DFT results

Crystal	Space group	Case	expt.	Method	Calculated VBM–CBM gap [eV]
La₂O₆PbTi	R3̄	under 4.5 GPa pressure	-	DFT-PBE	2.0
Ce₂O₆PbSn	R3	under biaxial strain of +3% in the (0001) plane	-	hybrid DFT (HSE06)	2.7
bismuth scandium oxide	R3c	constrained to the BiFeO₃ lattice	-	HSEsol	4.0
Na₂NbO₆Sb	R3	-	-	DFT-PBE	2.7
ordered Ge₀.₇₅Si₀.₂₅O₂	C2	under biaxial strain of -0.8% in the (010) plane	-	DFT (r2SCAN)	4.3
Ba₂O₆PbZr	P4/mmm	constrained to the Ba₂ZrTiO₆ lattice	-	DFT-PBE	1.0
LaPd₂Si₂	I4/mmm	constrained to the LaMn₂Si₂ lattice	unstrained LaPd2Si2 (I4/mmm): band gap = 0 eV (a metal, no gap)	DFT (r2SCAN)	0.0
MnCo3PbGa3	R3	+1% biaxial strain in the (0001) plane	-	PW91	0.0
ordered Rb₀.₅Na₀.₅H	P4/mmm	-	-	DFT-PBE	2.1
O₄TeZn	Pnma	-	-	HSE03	2.5
potassium metatantalate	R3m	-	KTaO3 (perovskite, Pm-3m): band gap = 3.5 eV (approximate)	hybrid DFT (HSE06)	3.5
Al₇As₆P	R3m	constrained to the Ga₇PAs₆ lattice	-	PBE0+D3(BJ)	2.8